Compound	Space group	Case	Method	Remark	Result	measured
Cd$_{2}$La$_{3}$In	P4/mmm	-	BEEF-vdW	doubtful: the average over energy may be far from the value at the Fermi level itself, and can even change the other way	density of states within about 0.2 eV of the Fermi level 1.339 states/eV per atom	-
Ca$_{4}$MgZnO$_{6}$	C2/m	-	MACE-MPA-0 (machine-learned potential)	-	transverse speed of sound in a polycrystal 4.003 km/s; elastic Debye temperature 570.1 K	-
CsKPdH2	R3m	-	N12	-	hole mass (harmonic mean over directions) 2.893 m_e	-
body-centered tetragonal In	-	+3% biaxial strain in the (100) plane	r²SCAN+SOC	-	volume 27.2 Å³ per atom	unstrained In (I4/mmm): volume = 26.02 Å³/atom (diffraction)
CdSe	P4$_{2}$/mnm	-	GGA-PBEsol	doubtful: two programs disagree under PBEsol	mean electronic relative permittivity 7.352; long-wavelength refractive index (mean over directions) 2.711	CdSe (P63mc): electronic permittivity = 6.2, refractive index = 2.5 (300 K)
Cd$_{3}$MnSe$_{4}$	R3m	-	GGA-PBEsol	not the ground state; without LO-TO splitting	highest zone-center phonon frequency 226 cm⁻¹	-
GeSi4C5	I-4m2	-	GGA-PBEsol	-	shear modulus (Hill average) 178.4 GPa; Young's modulus (Hill average) 419.0 GPa; elastic constant C11 487.6 GPa; elastic constant C12 24.08 GPa; elastic constant C13 133.7 GPa	-
NaLuPoTe	R-3m	2 + 2 superlattice	r2SCAN meta-GGA	-	static dielectric constant 14.7	-
LaPdP	P-6m2	-	GGA-PBEsol	-	bulk modulus 114 GPa	-
Rb3WO3F3	R3	+4.5% shear strain between [1-100] and [11-20]	M11-L	-	calculated smallest direct gap 4.920 eV	-
Ca$_{2}$LaO$_{3}$	P-3m1	-	r2SCAN meta-GGA	-	bulk modulus 119 GPa	-
2H-TaTe$_{2}$	P6$_{3}$/mmc	-	r²SCAN+rVV10	-	density 8.910 g/cm³; mean distance to the nearest neighbour 2.794 Å; lattice constant a 3.690 Å; mean distance from the Ta site to its 6 nearest neighbours 2.794 Å	TaTe2 (C2/m): density = 9.4 g/cm³
TlHHfF$_{6}$	P1	-	GGA-PBEsol	-	formation energy -2.83 eV per atom	-
LiCu$_{2}$VS$_{4}$	P-42m	-	DFT-LDA	-	hole mass (harmonic mean over directions) 0.790 m_e; shear modulus (Hill average) 14.53 GPa; Young's modulus (Hill average) 37.94 GPa; elastic constant C11 104.0 GPa; elastic constant C12 19.15 GPa; elastic constant C13 7.64 GPa	-
KTlPb$_{2}$Cl$_{6}$	R3	-	mBJ	-	hole mass (harmonic mean over directions) 0.607 m_e	-
Te$_{4}$As$_{3}$PI$_{4}$	P3m1	-	SCAN+rVV10	-	volume 31.4 Å³ per atom	-